DFT results

RuO2 (Pa-3) by HSEsol -> spin moment of Ru 1.01 μB
Ba4Ru3O10 (Cmce) by rev-vdW-DF2 -> spin moment of Ru 0.72 μB; vs experimental value: ordered moment 1 μB (for Ru, roughly, the largest, on the Ru at the trimers' ends)
nine-layer rhombohedral BaRuO3 by r2SCAN+D4 -> spin moment of Ru 0.86 μB
B2 RuGa (Pm-3m) by DFT (PBEsol) -> spin moment of Ru 0.00 μB